{"compound": "CuPtAsS2", "space_group": "Cmc21", "system": "(010) surface", "method": "the study of adsorption in HSE06+D4 (starting from r2SCAN's structures)", "ΔE_ads of S (HSE06-D4) [eV]": 0.62}
{"compound": "MoOsZn4", "space_group": "F-43m", "method": "r2SCAN", "bulk modulus B0 [GPa]": 184}
{"compound": "ZnPdF₆", "space_group": "#148", "method": "HSE06", "calculated band gap Eg [eV]": 3.9}
{"compound": "Zr₂CdAl (211)", "space_group": "#123", "method": "r2SCAN", "work function Φ [eV]": 3.9}
{"compound": "BaGa₂As₂", "space_group": "#14", "experiment": "volume 25.62 Å³/atom (200 K, diffraction)", "method": "r2SCAN+rVV10", "average volume per atom [Å^3/atom]": 25}
{"compound": "ScCo₆As₄", "space_group": "#187", "method": "r2SCAN", "magnetic moment per atom [μB per atom]": 0.0}
{"compound": "TiW₃B₄ (013)", "space_group": "#25", "method": "r2SCAN", "γ_surf [J m⁻²]": 3.1}
{"compound": "Ba₃Si₂B₆O₁₆", "space_group": "#2", "method": "r2SCAN+rVV10", "shear modulus G [GPa]": 54, "E [GPa]": 136}
{"compound": "Rb₁₆K₇SrRh₈Cl₄₈", "space_group": "#8", "method": "r2SCAN", "remark": "the magnetic order is undecided", "maximum magnetic moment on an individual atom [Bohr magnetons]": 0.72, "saturation magnetic polarisation Js [T]": 0.00, "magnetic energy difference ΔE = E_other − EFM (lowest-energy other order) [meV per magnetic atom]": 0.0}
{"compound": "InSn₂I₅", "space_group": "#140", "method": "HSE06", "calculated band gap Eg [eV]": 1.9}
{"compound": "SbTeSe₄", "space_group": "#2", "method": "r2SCAN+rVV10", "shear modulus G [GPa]": 15, "E [GPa]": 37}
{"compound": "Hf₄RhCu", "space_group": "#65", "method": "r2SCAN+rVV10", "bulk modulus B0 [GPa]": 148}
{"compound": "Li₂Ta₄O₁₁", "space_group": "#167", "method": "HSE06", "calculated Eg^dir [eV]": 5.18}
{"compound": "BiScS3", "space_group": "R3c", "system": "Mo on Bi's site", "method": "r2SCAN, against HSE06's band edges", "donor transition level below the conduction band minimum [eV]": 1.93, "acceptor CTL w.r.t. VBM [eV]": 2.05, "ionisation energy of the defect's deepest level with respect to the closer band edge [eV]": 0.50}
{"compound": "AgHg2AlTe4", "space_group": "I-42m", "system": "(101) surface", "method": "r2SCAN+rVV10", "remark": "perhaps lowered by a distortion", "γ_surf [J m⁻²]": 0.3}
{"compound": "ScSiS₃", "space_group": "#162", "method": "the study of doping limits (r2SCAN+rVV10, against HSE06's band edges)", "E_pin(p-type) − E_VBM [eV]": 0.79, "n-type doping limit below the conduction band minimum [eV]": -0.32}